First-principles data

## Pb2SnTi3O9 (P4/mmm)
PW91 results
calculated band gap Eg: 1.3 eV

## nickel tungsten oxide (P2/c), under biaxial strain of +1.5% in the (001) plane
mBJ results
largest local spin magnetic moment μ_spin: 1.808 Bohr magnetons
expt.: unstrained NiWO4 (P2/c): ordered moment 2.25 μB (single crystal, for Ni, single-crystal neutron diffraction)

## cubic perovskite calcium titanium trioxide
DFT (LDA) results
reciprocal of the direction-averaged inverse hole effective mass: 1.249 m₀

## ScVIr6B (F-43m)
DFT-PBE results
average DOS within approximately ±0.2 eV of the Fermi level: 0.549 states/eV per atom
spin polarisation in the vicinity of the Fermi level: 31.10 %
largest local spin magnetic moment μ_spin: 0.594 Bohr magnetons

## BaCrSTe (Pmm2)
DFT-PBEsol results
average DOS within approximately ±0.2 eV of the Fermi level: 0.301 states/eV per atom
spin polarisation in the vicinity of the Fermi level: 99.48 %
largest local spin magnetic moment μ_spin: 3.306 Bohr magnetons

## ZrSn2Te6, two-dimensional crystal
DFT (LDA) results
average DOS within approximately ±0.2 eV of the Fermi level: 0.337 states/eV per atom

## manganese monoselenide (R-3m), lattice fixed to that of MnS
DFT-PBE results
magnetic moment: 0.0 μB/atom

## CrTiCN (R3m), under biaxial strain of -1% in the (0001) plane
DFT-PBEsol results
a: 2.930 Å
c: 14.26 Å
mass per unit volume: 5.916 g/cm3
average nearest-neighbor distance ⟨dNN⟩: 2.037 Å
d_min(N–first shell): 2.078 Å
maximum first-shell bond length around nitrogen: 2.092 Å

## Ta2NbCrV2C4 (Pm), lattice fixed to that of Ta2HfNbV2C4
DFT-PBE results
average nearest-neighbor distance ⟨dNN⟩: 2.116 Å
mean Cr-site bond distance (CN = 3): 2.011 Å

## yttrium orthoniobate (P21/c), uniaxial strain ∥ [001]: -1.2%
DFT-PBE results
mean atomic volume: 13 A^3/atom
expt.: unstrained YNbO4 (C2/c): volume 12.22 Å³/atom (diffraction)

## Cu2Sb-type dimanganese antimonide
vdW-DF2 results
remark: not the ground state
average DOS within approximately ±0.2 eV of the Fermi level: 0.694 states/eV per atom
spin polarisation in the vicinity of the Fermi level: -25.21 %
largest local spin magnetic moment μ_spin: 3.895 Bohr magnetons
expt.: ordered moment 3.87 μB (Cu2Sb type, for Mn, site M(II))

## Mn2PtPd5 (P4/mmm)
DFT (LDA) results
magnetic moment: 1.1 μB/atom

## LaZn5 (P6/mmm)
DFT-PBEsol results
calculated band gap Eg: 0.0 eV

## HfTaC2 (Cm), -2% biaxial strain in the (001) plane
DFT-PBE results
calculated band gap Eg: 0.0 eV

## zinc germanium dinitride (R3m), under biaxial strain of +1.6% in the (0001) plane
DFT-PBEsol results
a: 3.234 Å
c: 15.63 Å
mass per unit volume: 5.842 g/cm3
average nearest-neighbor distance ⟨dNN⟩: 1.885 Å
d_min(N–first shell): 1.786 Å
maximum first-shell bond length around nitrogen: 2.083 Å

## alpha-cristobalite silicon(IV) oxide
rigid-ion Morse (force field) results
mean atomic volume: 13 A^3/atom
expt.: volume 14.11 Å³/atom (10 K, diffraction)